At the HSEsol level, delta-MoN (P63mc) shows a lattice constant a of 5.657 Å and a lattice constant c of 5.576 Å. Experiment gives it a = 5.725, c = 5.608 Å (hexagonal, N superlattice).
At the AM05 level, rock salt EuSe shows a lattice constant a of 5.986 Å. Experiment gives EuSe (Fm-3m) a = 6.191 Å (298 K).
At the RPBE level, hexagonal CuS shows a lattice constant a of 3.853 Å and a lattice constant c of 16.732 Å. When CuS (P63/mmc) is measured, a = 3.808, c = 16.463 Å (hexagonal).
At the r2SCAN level, half-Heusler LaPdBi shows a lattice constant a of 6.924 Å. Experiment gives LaPdBi (F-43m) a = 6.82 Å.
According to LAK, alpha-BeCl2 (Ibam) has a lattice constant a of 5.169 Å, a lattice constant b of 9.641 Å and a lattice constant c of 5.242 Å. In experiments on it, a = 5.285, b = 9.807, c = 5.227 Å (diffraction, on the paper's own axes).
According to PBE, 1T-PtS2 (remark: it relaxed far from the starting structure) has a lattice constant a of 3.577 Å and a lattice constant c of 6.494 Å. In the lab, it shows a = 3.54, c = 5.02 Å (CdI2 type (C6)).
At the r²SCAN+D4 level, NaCl-type KBr shows a lattice constant a of 6.580 Å. Experimentally, it has a = 6.59 Å (298 K).
At the MS2 level, BaCuSF (P4/nmm) shows a lattice constant a of 4.075 Å and a lattice constant c of 9.035 Å. In experiments on it, a = 4.123, c = 9.033 Å.
At the HSE06 level, celestine (SrSO4) (Pnma) shows a lattice constant a of 8.376 Å, a lattice constant b of 5.415 Å and a lattice constant c of 6.905 Å. Experimentally, SrSO4 (Pnma) has a = 8.371, b = 5.355, c = 6.87 Å (diffraction, on the paper's own axes).
At the optB88-vdW level, barium mercury sulfide (BaHgS2) (Pmc21) shows a lattice constant a of 4.235 Å, a lattice constant b of 14.468 Å and a lattice constant c of 7.373 Å. In experiments on it, a = 4.217, b = 14.409, c = 7.335 Å (296 K, diffraction, on the paper's own axes).
According to PBEsol, Ba2V2Te2O11 (P21/m) has a lattice constant a of 7.455 Å, a lattice constant b of 7.644 Å, a lattice constant c of 9.526 Å and a cell angle β of 93.63 degrees.
At the revPBE level, euclase (BeAlSiO4(OH)) shows a lattice constant a of 4.713 Å, a lattice constant b of 14.597 Å, a lattice constant c of 4.857 Å and a cell angle β of 100.46 degrees. Experiment gives it c = 4.633 Å (euclase, monoclinic, single crystal, 300 K, P21/a setting, single-crystal XRD, on the paper's own axes).
At the PBE level, potassium gallium tin selenide (KGaSnSe4) (I222) shows a lattice constant a of 6.525 Å, a lattice constant b of 8.538 Å and a lattice constant c of 8.492 Å.
At the RPBE level, the Y-Ag compound YAg2 (I4/mmm) shows a lattice constant a of 3.799 Å and a lattice constant c of 9.378 Å. In experiments on YAg2 (I4/mmm), a = 3.701, c = 9.201 Å (MoSi2 type).
According to PBEsol, YAH (YAlO3) has a lattice constant a of 3.446 Å and a lattice constant c of 11.352 Å. Experiment gives it a = 3.678, c = 10.52 Å (hexagonal).
At the r²SCANh level, copper phosphide (CuP2) (P21/c) shows a lattice constant a of 5.770 Å, a lattice constant b of 4.791 Å, a lattice constant c of 7.513 Å and a cell angle β of 112.46 degrees. Measurements on it find a = 5.8, b = 4.806, c = 7.526 Å (X-ray diffraction, on the paper's own axes).
According to PBEsol, lithium barium gallium selenide (LiBa4Ga5Se12) (P-421c) has a lattice constant a of 13.570 Å and a lattice constant c of 6.473 Å. Experimentally, it has a = 13.591, c = 6.515 Å (93 K, diffraction).
According to r2SCAN, Zr2SnC MAX phase has a lattice constant a of 3.381 Å and a lattice constant c of 14.610 Å. Experimentally, Zr2SnC (P63/mmc) has a = 3.358, c = 14.57 Å (211 MAX phase).
At the r²SCAN+D4 level, nine-layer rhombohedral BaRuO3 shows a lattice constant a of 5.754 Å and a lattice constant c of 21.504 Å. When BaRuO3 (R-3m) is measured, a = 5.747, c = 21.602 Å (9R).
At the AM05 level, wurtzite CdSe (P63mc) shows a lattice constant a of 4.318 Å and a lattice constant c of 7.044 Å. When it is measured, a = 6.05 Å.
At the r²SCANh level, Heusler Ru2VSi shows a lattice constant a of 5.890 Å.
At the vdW-DF2 level, B2 MgAg (Pm-3m) shows a lattice constant a of 3.407 Å. In experiments on it, a = 3.305 Å (CsCl type (B2)).
According to LAK, antifluorite Na2S (Fm-3m) has a lattice constant a of 6.466 Å. Experiment gives Na2S (Fm-3m) a = 6.539 Å (antifluorite).
At the PBE+D3 level, the Mg-Cu compound Mg2Cu (Fddd) shows a lattice constant a of 5.169 Å, a lattice constant b of 8.859 Å and a lattice constant c of 18.007 Å. Experiment gives it a = 9.07 Å (oF48, on the paper's own axes).